Simulation summary

PBEsol+D3(BJ) run on SrAgAuAl3 (P6_3/mmc, no. 194) (remark: doubtful: it includes the strain energy of another functional's geometry) finished: energy of mixing from SrAg2Al3 and SrAu2Al3 in the P6/mmm structure = -1.48 meV/atom
mBEEF run on Mg2In (Pmmn) finished: energy of formation = -0.13 eV/atom
HSE03 run on MnP-type NiSi (Pnma, no. 62), (100)-plane biaxial strain: +2% finished: lowest optical phonon at the zone centre (negative if imaginary) = 147.9 cm⁻¹
r2SCAN+SOC run on CaNiSi3 (I4mm) finished: density of states within about 0.2 eV of the Fermi level = 0.274 states/eV per atom
PBEsol+D3(BJ) run on zinc-blende CdTe (F-43m), +3% uniaxial strain along [001], other dimensions held finished: energy relative to the unstrained cell = 3.445 meV/atom, uniaxial stress, positive in tension = 1.680 GPa
DFT-r2SCAN run on chalcopyrite MgSiP2 (I-42d), at 1 GPa finished: volume = 20.5 Å³/atom; vs lab value: MgSiP2 (I-42d) at ambient pressure: volume = 20.65 Å³/atom (diffraction)
DFT-PBEsol run on Sr2CaSnTeSe3 (Pm, no. 6) finished: longitudinal speed of sound in a polycrystal = 4.061 km/s, transverse speed of sound in a polycrystal = 2.320 km/s, elastic Debye temperature = 248.5 K
AM05 run on WPt3Zn2 (P4/mmm, no. 123) finished: volume = 14.3 Å³/atom
DFT (LDA) run on Cu2GaBSe4 (I-4, no. 82) finished: hole mass (harmonic mean over directions) = 0.375 m_e, shear modulus (Hill average) = 41.35 GPa, Young's modulus (Hill average) = 107.9 GPa, highest zone-centre vibration of the computed cell = 552.5 cm⁻¹, energy of mixing from CuGaSe2 and CuBSe2 in the I-42d structure = 10.99 meV/atom, Poisson's ratio (Hill average) = 0.304
PET-OMat-S (machine-learned potential) run on Cd4BeS4Se (R3m, no. 160) finished: lowest optical phonon at the zone centre (negative if imaginary) = 26.96 cm⁻¹
PET-OMAD-S (machine-learned potential) run on SnGeSeTe (R3m), +3% biaxial strain in the (0001) plane finished: energy relative to the unstrained cell = 9.980 meV/atom, mean in-plane stress, positive in tension = 1.854 GPa
optB88-vdW run on Ta2Zr (C2/m) finished: computed band gap = 0.00 eV